When EuGeN2 (P3m1) is calculated with PBEsol, the cell length a is 3.472 angstrom, the c-axis length is 5.885 angstrom, the volumetric mass density is 6.827 g/cm3, the nearest-neighbor distance averaged over all atoms is 1.988 angstrom, the minimum distance from N to its nearest neighbors is 1.809 angstrom and the longest N–neighbour distance in the first coordination sphere is 2.080 angstrom.
When NiAs-type MoN (P63/mmc) (+2.25% uniaxial strain along [0001]) is calculated with PBEsol, the cell length a is 2.810 angstrom, the c-axis length is 5.767 angstrom, the volumetric mass density is 9.257 g/cm3, the nearest-neighbor distance averaged over all atoms is 2.171 angstrom, the minimum distance from N to its nearest neighbors is 2.171 angstrom and the longest N–neighbour distance in the first coordination sphere is 2.171 angstrom. Experiment gives unstrained MoN (hexagonal) a density of 9.18 g/cm³ (theoretical density).
We ran PBE on Nb4CoP (P4/mcc) and found that its cell length a is 6.145 angstrom and its c-axis length is 5.037 angstrom. In experiments on Nb4CoP (P4/mcc), a = 6.118, c = 4.996 Å (diffraction).
We ran r2SCAN on cubic perovskite LaCoO3 (pressurized to 2.5 GPa) and found that its cell length a is 3.798 angstrom, its volumetric mass density is 7.454 g/cm3, its nearest-neighbor distance averaged over all atoms is 2.056 angstrom, its minimum distance from Co to its nearest neighbors is 1.899 angstrom, its longest Co–neighbour distance in the first coordination sphere is 1.899 angstrom and its (V − V0)/V0 is -1.199 %. Experimentally, LaCoO3 (Pm-3m) at ambient pressure has a = 3.82 Å (diffraction). Experimentally, LaCoO3 (R-3c) at ambient pressure has a density of 7280 kg/m³ (298 K, theoretical density from lattice constants).